Simulation summary

r2SCAN+rVV10 predicts that Ti2ZrGeO8 [#2] has a calculated lowest direct bandgap of 1.812 eV. DFT (PBEsol) gives Lu4Sb3P [#221] a volume per atom of 25.3 Å3/atom. DFT (PBEsol) predicts that ScIrSi3 [I4mm] has an average DOS within approximately ±0.2 eV of the Fermi level of 0.314 states/eV per atom. DFT (PBEsol) gives Cu3SbSe4 [I-42m] (+3% biaxial strain in the (001) plane) an average DOS within approximately ±0.2 eV of the Fermi level of 0.357 states/eV per atom, a strain energy per atom of 7.767 meV per atom and a direction-averaged in-plane stress σ_ip (positive for tension) of 1.828 GPa. DFT (PBE) gives AlYSc2O6 [#146] a volume per atom of 11.5 Å3/atom. mBJ predicts that Sn2Ba3 [#96] (-1.5% [001] uniaxial strain, lateral dimensions fixed) has an orientationally averaged effective hole mass (harmonic average) of 0.878 m0. DFT-LDA predicts that Ru6GeSi [#166] has an average DOS within approximately ±0.2 eV of the Fermi level of 1.134 states/eV per atom. rVV10 gives Mg2Bi2Te5 [P-3m1] a ρ of 5.769 g/cm3, a ⟨d_NN⟩ of 2.977 angstrom, a lattice constant a of 4.556 angstrom, a c-axis length of 17.68 angstrom and a mean distance d_avg of the 3 nearest atoms from the Mg site of 2.722 angstrom. DFT (PBEsol) predicts that Ni5FeMn2 [#47] has a magnetic moment of 1.28 μB/atom. DFT (PBE) predicts that zinc-blende GaBi [F-43m] has an enthalpy of formation of -0.01 eV atom⁻¹. PW91 gives rutile cobaltous fluoride (remark: without LO-TO splitting) a highest optical phonon frequency at Γ of 465 1/cm. DFT (PBE) gives Al8MoTa2Ti [#44] an average DOS within approximately ±0.4 eV of the Fermi level of 0.514 states/eV per atom. DFT-LDA gives VNbWSi6 [#3] (uniaxially strained by -2.4% along [001]) a calculated band gap of 0.00 eV. MACE-MPA-0 (machine-learned potential) gives NbTaLi2Se6 [#146] a volume per atom of 22.7 Å3/atom. SevenNet-0 (machine-learned potential) predicts that MnPtNi2 [Pmm2] (-0.8% biaxial strain in the (010) plane) has a strain energy per atom of 0.905 meV per atom and a direction-averaged in-plane stress σ_ip (positive for tension) of -1.474 GPa. PBE+U predicts that Cd3MnFeO5 [Cm] has a lattice constant a of 10.31 angstrom, a unit-cell parameter b of 4.686 angstrom, a c-axis length of 7.308 angstrom and a lattice parameter β (conventional cell) of 134.2 deg. DFT (PBEsol) gives ilmenite cadmium metastannate [#148] (-1.5% isotropic strain within the (0001) plane) a strain energy per atom of 5.642 meV per atom and a direction-averaged in-plane stress σ_ip (positive for tension) of -4.471 GPa. GLLB-SC predicts that Ga8Te2Se5S [#156] (uniaxially strained by -1% along [11-20]) has a calculated lowest direct bandgap of 0.698 eV. HSE06@PBE predicts that MoK3Br6 [#225] has a maximum local spin moment of 2.314 Bohr magnetons. DFT-LDA predicts that NiCoFe [#156] (uniaxially strained by -1% along [0001]) has a magnetic moment of 1.51 μB/atom. In experiments on unstrained Fe0.333Co0.333Ni0.333 (alloy, Fm-3m), the saturation moment per atom is 1.702 μB (5 K, SQUID magnetometry). MACE-MPA-0 (machine-learned potential) predicts that Cu2InAlO4 [P-3m1] has an enthalpy of formation of -1.64 eV atom⁻¹. DFT (PBEsol) predicts that CdZnSnO4 [Pmma] (+1.5% uniaxial strain along [001]) has a volume per atom of 12.9 Å3/atom. DFT (PBE) predicts that TiHfGe2 [#11] (remark: doubtful) has an average DOS within approximately ±0.2 eV of the Fermi level of 0.295 states/eV per atom. DFT (PBEsol) gives Fe3Ni2Co [#156] a ρ of 8.753 g/cm3, a ⟨d_NN⟩ of 2.394 angstrom, a lattice constant a of 3.942 angstrom, a c-axis length of 4.846 angstrom and a mean distance d_avg of the 14 nearest atoms from the Fe site of 2.581 angstrom. DFT (PBE) predicts that anti-Ruddlesden-Popper Sr4P2O [#139] (+4.5% (001) biaxial strain, out-of-plane dimension fixed) has an orientationally averaged effective hole mass (harmonic average) of 0.484 m0 and a direction-averaged in-plane stress σ_ip (positive for tension) of 4.431 GPa. r2SCAN meta-GGA predicts that Ti2SiGeO8 [#44] (-1% isotropic strain within the (001) plane) has a volume per atom of 9.4 Å3/atom. GLLB-SC predicts that RuOsAs4 [#10] (uniaxially strained by +0.75% along [001]) has a calculated lowest direct bandgap of 1.158 eV. DFT-LDA predicts that W3Hf4 [#44] has a volume per atom of 18.1 Å3/atom. DFT (PBEsol) gives Ag2TaW [#44] a volume per atom of 17.0 Å3/atom. DFT (PBEsol) gives InGaZnO4 (indium gallium zinc oxide) [#160] (uniaxially strained by -2.4% along [0001]) (remark: doubtful: the differences between the cells may be largely numerical noise or rounding) an orientationally averaged effective hole mass (harmonic average) of 1.043 m0. DFT (PBEsol) predicts that Ga3B2N5 [I-4m2] has a calculated band gap of 2.93 eV. PBE+D3(BJ) gives VWS2Se2 [P3m1] (on the lattice of TaWS2Se2) a ⟨d_NN⟩ of 2.438 angstrom and a mean distance d_avg of the 6 nearest atoms from the V site of 2.434 angstrom.